| formula | space group | system | method | result | expt. |
|---|---|---|---|---|---|
| monoclinic Ga7BN8 | Cm, no. 8 | - | r2SCAN | a-axis lattice thermal conductivity at 300 K (r2SCAN, phonon BTE) 47.06 W/mK; b-axis lattice thermal conductivity at 300 K from the Boltzmann transport equation with r2SCAN 48.69 W/mK; c-axis lattice thermal conductivity at 300 K from the Boltzmann transport equation with r2SCAN 46.93 W/mK; phonon mean-free-path at a normalised accumulated thermal conductivity of 0.5 at 300 K (Peierls–Boltzmann equation, r²SCAN) 207.7 nm; isotopically pure average lattice thermal conductivity at 300 K (r2SCAN, BTE) 51.71 W/mK; r2SCAN BTE 4ph share of heat-carrying phonon scattering at T = 300 K 2.5 % | - |
| rhombohedral ordered Sn0.5Ge0.5Se | R3m, no. 160 | - | HSE06+D3 | average volume per atom 25.0 Å3/atom | - |
| GaAlO3 | I-4m2 | - | DD-RSH-CAM with spin-orbit coupling | computed energy band gap 6.59 eV | GaAlO3 (alloy, R-3c): band gap 6.45 eV (film, XPS energy-loss onset) |
| orthorhombic Al2ZnGeN4 | Pmn21, no. 31 | temperature: 300, grain: 20, mass of: Al, mass: 69.7 | Boltzmann equation in r²SCAN, with Al's mass set to 69.7 | κl,avg (300 K, BTE, r2SCAN, mass of one element modified) 93.35 W/mK; maximum directional κL at 300 K from the r2SCAN phonon Boltzmann transport equation with one element's mass modified 100.00 W/mK; smallest principal component of the lattice thermal conductivity tensor at 300 K from the Boltzmann transport equation with r²SCAN and a modified mass for one element 89.39 W/mK; r2SCAN-BTE phonon thermal conductivity anisotropy factor (highest/lowest direction) at 300 K after changing the atomic mass of one element 1.12; κ_lat (avg., isotopically pure, 300 K, r2SCAN-BTE, mass of one element modified) 100.17 W/mK; average frequency-normalised phonon broadening at 300 K from Boltzmann transport in r2SCAN with a modified mass for one element 0.44 % | - |